Within DFT-PBEsol, CaAu3Al2 (space group P6/mmm, hexagonal) (remark: doubtful) is found to have a density of states within about 0.4 eV of the Fermi level of 0.407 states/eV per atom. Within EAM (force field), Ta7Mo (space group Cmmm) (-0.8% biaxial strain in the (010) plane) is found to have a lowest optical phonon at the zone centre (negative if imaginary) of 84.22 cm⁻¹. ordered MgSe0.25Te0.75 (space group R3m, rhombohedral) (on the lattice of Mg4STe3) was studied in DD-r2SCANH+SOC, where its calculated band gap equals 3.40 eV. Sb4SSe3Te2 (space group R3m, rhombohedral) was studied in MACE-MPA-0+D3(BJ) (machine-learned potential), where its energy of formation equals -0.25 eV/atom. Within r2SCAN+D3(BJ), H5NI2 (space group Imm2) (remark: doubtful) is found to have a hole mass (harmonic mean over directions) of 1.188 m_e. Within DFT (LDA), rock-salt tantalum(IV) carbide is found to have a volume of 10.7 Å³/atom. Measurements on it find a volume of 11.04 Å³/atom (diffraction). Ba4AsBr2Cl3 (space group Imm2, orthorhombic) was studied in DFT-r2SCAN, where its highest zone-centre vibration of the computed cell equals 164.8 cm⁻¹ and its energy of mixing from Ba4AsBr5 and Ba4AsCl5 in the Immm structure equals 8.108 meV/atom. Within HSE06+D3, ordered SiSe1.75S0.25 (space group P3m1, trigonal) is found to have a volume of 21.2 Å³/atom. Within SevenNet-l3i5 (machine-learned potential), NaScCdH6 (space group P-6) is found to have a bulk modulus of 45 GPa. Within DFT-r2SCAN, PdAuPtSn2 (space group P3m1, trigonal) (on the lattice of PdAuNiSn2) is found to have a lowest optical phonon at the zone centre (negative if imaginary) of 54.55 cm⁻¹. Within SevenNet-l3i5 (machine-learned potential), LaHg3Al (space group I4mm, tetragonal) (+0.5% biaxial strain in the (001) plane) is found to have an energy relative to the unstrained cell of 0.167 meV/atom and a mean in-plane stress, positive in tension of 0.213 GPa. Nb2VRh (space group P4/mmm) was studied in DFT-HSE06, where its density of states within about 0.2 eV of the Fermi level equals 0.604 states/eV per atom and its mean Fermi velocity equals 3.709 10⁵ m/s. BaRhCu2 (space group R-3m, rhombohedral) was studied in BEEF-vdW, where its energy of formation equals -0.15 eV/atom. Within DFT-PBEsol, Zr4AlN3 (space group Pm-3m, cubic) is found to have a lowest optical phonon at the zone centre (negative if imaginary) of 113.7 cm⁻¹. ZnIn2GeN4 (space group I-42m, tetragonal) was studied in DFT-HSE06, where its energy of formation equals -0.05 eV/atom. TiCuAl4 (space group I4/mmm, tetragonal) was studied in EAM (force field), where its volume equals 20.0 Å³/atom. Within GAM, InAl3P2As2 (space group Cm, monoclinic) is found to have a volume of 23.5 Å³/atom. AgBiOSe (space group P4/nmm, tetragonal) was studied in DFT-PBEsol, where its bulk modulus equals 84 GPa. Mg2AgInSe4 (space group I-42m) (+0.75% biaxial strain in the (100) plane) was studied in DFT-r2SCAN, where its static permittivity equals 8.2. Within r2SCAN+SOC, Mg2PtRhCu4 (space group I4/mmm, tetragonal) is found to have a density of states within about 0.4 eV of the Fermi level of 0.333 states/eV per atom and an energy of mixing from MgRhCu2 and MgPtCu2 in the P4/mmm structure of -1.161 meV/atom. SrVNO2 (space group P4mm, tetragonal) was studied in PBEsol+U, where its calculated band gap equals 1.28 eV. PdAuO2 (space group P2/m, monoclinic) was studied in DFT-PBEsol, where its density of states within about 0.4 eV of the Fermi level equals 0.319 states/eV per atom and its highest zone-centre vibration of the computed cell equals 584.7 cm⁻¹. Within DFT-HSE06, WTa2V3C3 (space group P3m1) is found to have an energy of formation of -0.56 eV/atom. Within r2SCANh, zirconium(IV) oxide (space group C2/m, monoclinic) is found to have a calculated smallest direct gap of 6.085 eV. Experiment gives ZrO2 (monoclinic, P21/c) a smallest direct gap of 5.3 eV (electron energy loss spectroscopy).